Within HSE06, substitutional Cd on the Mn site (Cd$_{\mathrm{Mn}}$) in TiMoMn$_{4}$ (#216) (1 out of 16) (remark: doubtful: it includes the strain energy of another functional's geometry) is found to have a substitution energy of 0.58 eV.

A neutral S interstitial (S$_{\mathrm{i}}$) in PbSnSSe (#160) (32-atom supercell, elemental reference states) was studied in HSE06 (remark: doubtful: it includes the strain energy of another functional's geometry), where its formation energy equals 1.87 eV.

Within rev-vdW-DF2, BaZn$_{2}$Bi$_{2}$ (#164) is found to have a density of states within about 0.4 eV of the Fermi level of 0.127 states/eV per atom.

Within r2SCAN, the (001) surface of GaP (P42/mnm) (3.8 Å film) is found to have a computed band gap of 2.45 eV. Experiment gives bulk GaP (F-43m) a band gap of 2.26 eV (300 K).